CaAuP [F-43m] | PBEsol | V/N: 21.4 Å³/atom; vs experiment: CaAuP (P63/mmc): volume = 20.47 Å³/atom (diffraction)
KS3Br [No. 160] | PBE | heat of formation: -0.33 eV/atom
cubic BP | PBEsol | directional harmonic mean hole mass ⟨1/mh*⟩⁻¹: 0.279 m_e
Al2CGe [No. 194] | AM05 | lowest optical phonon frequency at Γ (imaginary shown as negative): 65.17 cm⁻¹
cubic BaF2 [No. 225], at p = 2.5 GPa | LAK | V/N: 19.3 Å³/atom; vs experiment: BaF2 (Fm-3m) at ambient pressure: volume = 19.86 Å³/atom (diffraction)
B2 MgAg, +0.8% (110) biaxial strain | r2SCAN (remark: doubtful) | strain energy per atom: 0.957 meV/atom
HfNiGe [No. 216], -3.6% biaxial strain in (001), no Poisson relaxation | GW (G0W0@PBEsol) | calculated E_gap: 1.10 eV
CuAu-ordered GaAlAs2 [P-4m2] | PBE | directional harmonic mean hole mass ⟨1/mh*⟩⁻¹: 0.160 m_e
HfNbB2 [R-3m], on the lattice of HfNbC2 | SevenNet-0 (machine-learned potential) | lowest optical phonon frequency at Γ (imaginary shown as negative): 156.9 cm⁻¹
In2AlSb2As [No. 119] | r2SCAN | calculated minimum vertical band gap: 0.456 eV
rhombohedral BaTiO3 [No. 160], -3% axial strain in the [0001] direction | PBEsol | directional harmonic mean hole mass ⟨1/mh*⟩⁻¹: 1.180 m_e | strain energy per atom: 9.798 meV/atom | axial stress under uniaxial loading (tensile positive): -8.247 GPa
HfAl3 [I4/mmm], on the lattice of TiAl3 | PBEsol | e-ph resistivity at 300 K (I ∥ ab): 8.137 uOhm cm | electron-phonon coupling strength λ: 0.181 | 300 K electron mean free path: 18.84 nm
LiAlGeO4 [No. 82] | PBEsol | K0: 60 GPa
ScInGaN3 [No. 156] | HSE06 | calculated minimum vertical band gap: 3.012 eV
AuCu3-type YIn3 [No. 221] | LDA | heat of formation: -0.54 eV/atom
CuAgBr2 [No. 123] | PET-OMAD-S (machine-learned potential) | V/N: 20.9 Å³/atom
zinc-blende InP [F-43m], +1.5% biaxial strain in the (111) plane | PBE | strain energy per atom: 4.219 meV/atom | avg. in-plane stress (+ = tension): 1.871 GPa
hcp Re [No. 194], +3% (10-10) biaxial strain | LDA+SOC (remark: doubtful) | mean Fermi speed: 4.725 10⁵ m/s
cubic perovskite CsCaF3 | PBE (remark: without LO-TO splitting) | maximum zone-center phonon frequency (no LO-TO splitting): 325 cm⁻¹
cadmium thiogallate (CdGa2S4) | LDA | V/N: 21.2 Å³/atom; vs experiment: volume = 22.37 Å³/atom (diffraction)
Sc4Se3N [Pm-3m] | PET-OMAD-S (machine-learned potential) | V/N: 17.6 Å³/atom
PbCdSe2 [No. 166] | TPSS | calculated minimum vertical band gap: 0.825 eV
zinc-blende CdSe [F-43m] | MACE-MPA-0 (machine-learned potential) | V/N: 30.3 Å³/atom; vs experiment: CdSe (P63mc): volume = 28.05 Å³/atom (diffraction)
antifluorite Li2Se, at p = 4 GPa | GW (G0W0@PBEsol) | calculated minimum vertical band gap: 5.400 eV
Al2PAs [No. 115] | B3LYP | calculated E_gap: 2.59 eV
AgZnP [No. 216] | PBEsol | heat of formation: 0.03 eV/atom
Sc4AsP3 [No. 221] | PBEsol | heat of formation: -1.52 eV/atom
Os [No. 194] | PET-OMAD-S (machine-learned potential) | V/N: 13.9 Å³/atom; vs experiment: volume = 13.99 Å³/atom (diffraction)
Ti2CIn MAX phase | PBE | V/N: 15.2 Å³/atom
Pd2CuAu [No. 156], in the unit cell of Pd2CuIn | optB88-vdW | mean Fermi speed: 3.456 10⁵ m/s
MgZn2O3 [No. 139], -0.75% axial strain in the [001] direction | LDA (remark: doubtful) | directional harmonic mean hole mass ⟨1/mh*⟩⁻¹: 0.816 m_e
alpha-Sn, at p = 1 GPa | PBEsol | V/N: 34.2 Å³/atom; vs experiment: Sn (Fd-3m) at ambient pressure: volume = 34.19 Å³/atom (diffraction)